Calculated properties

tetragonal Mo<sub>7</sub>Cu (space group P4/mmm, tetragonal) was studied in DFT-r2SCAN, where its theoretical density equals 9.950 g/cm3, its average nearest-neighbor distance equals 2.702 angstrom, its unit cell dimension a equals 4.425 angstrom, its c equals 6.265 angstrom and its avg. NN distance at the Cu site (8 neighbors) equals 2.730 angstrom.
rhombohedral In<sub>4</sub>CuNi<sub>2</sub> (space group R-3m, rhombohedral) (fixed Ni<sub>2</sub>CuSn<sub>4</sub> cell) was studied in DFT-r2SCAN, where its incompressibility equals 90 GPa.
Within DFT-r2SCAN, cubic Bi<sub>4</sub>Cu<sub>3</sub>La<sub>3</sub> (space group I-43d, cubic) (+1% [110] uniaxial strain) is found to have an energy relative to the unstrained structure of 0.782 meV/atom and a uniaxial stress (tension positive) of 1.046 GPa.
orthorhombic Ti<sub>2</sub>Ba<sub>3</sub>O<sub>7</sub> (space group Imm2, orthorhombic) ((010) in-plane biaxial strain of -3%) was studied in DFT-r2SCAN (remark: doubtful: two programs disagree under PBEsol), where its m<sub>h</sub>* (harmonic average over directions) equals 1.314 m_e.
Within DFT (LDA), hexagonal platinum ditelluride (space group P6<sub>3</sub>mc, hexagonal) is found to have an average DOS within approximately ±0.2 eV of the Fermi level of 0.355 states/eV per atom.
Within SG4, orthorhombic Ta<sub>6</sub>V<sub>2</sub>HfC<sub>6</sub> (space group Immm, orthorhombic) is found to have an average DOS within approximately ±0.4 eV of the Fermi level of 0.474 states/eV per atom.
monoclinic Sc<sub>4</sub>AsTe<sub>4</sub> (space group C2/m, monoclinic) was studied in TPSS, where its average DOS within approximately ±0.2 eV of the Fermi level equals 0.333 states/eV per atom.
orthorhombic Zn<sub>4</sub>CuIrBa<sub>2</sub> (space group Amm2, orthorhombic) was studied in PET-MAD-S 1.6 (machine-learned potential), where its incompressibility equals 51 GPa.
PtAu2AgIn2 (space group R3m) (at 6 GPa) was studied in SevenNet-0 (machine-learned potential), where its mean atomic volume equals 20.8 A^3/atom.
monoclinic NpLi<sub>3</sub>S<sub>4</sub> (space group C2/c, monoclinic) was studied in DFT-HSE06, where its net magnetization equals 0.25 μB/atom.
Within PET-MAD-S 1.6 (machine-learned potential), Au3AlSbBi (space group P21/m) (remark: doubtful: it relaxed to a cell whose proportions differ from the given one's by over 8%) is found to have a formation enthalpy of -0.08 eV/atom.
Experimentally, BaSi2 (Pnma) has a smallest direct gap of 1.39 eV (film, 500 nm, 295 K, direct absorption edge from photocurrent spectrum). Within DFT-HSE06, orthorhombic barium silicide ((010) in-plane biaxial strain of -0.75%) is found to have a calculated E<sub>g</sub>^dir of 1.425 eV.
Within PBEsol+U, BiGa2FeO6 (space group R3) (on the lattice of BiIn2FeO6) is found to have a net magnetization of 0.50 μB/atom.
Within PET-OMat-S (machine-learned potential), monoclinic Pt<sub>4</sub>Co<sub>2</sub>Pd<sub>2</sub>Fe (space group Cm, monoclinic) (remark: without LO-TO splitting) is found to have a maximum zone-center phonon frequency (no LO-TO splitting) of 210 cm⁻¹.
orthorhombic SnAg<sub>2</sub>Se<sub>3</sub> (space group Cmc2<sub>1</sub>, orthorhombic) ((001) in-plane biaxial strain of -4.5%) was studied in HLE17, where its calculated E<sub>g</sub>^dir equals 0.345 eV.
Within PET-OMAD-S (machine-learned potential), rhombohedral zinc germanium dinitride (space group R-3m, rhombohedral) is found to have a formation enthalpy of 0.60 eV/atom.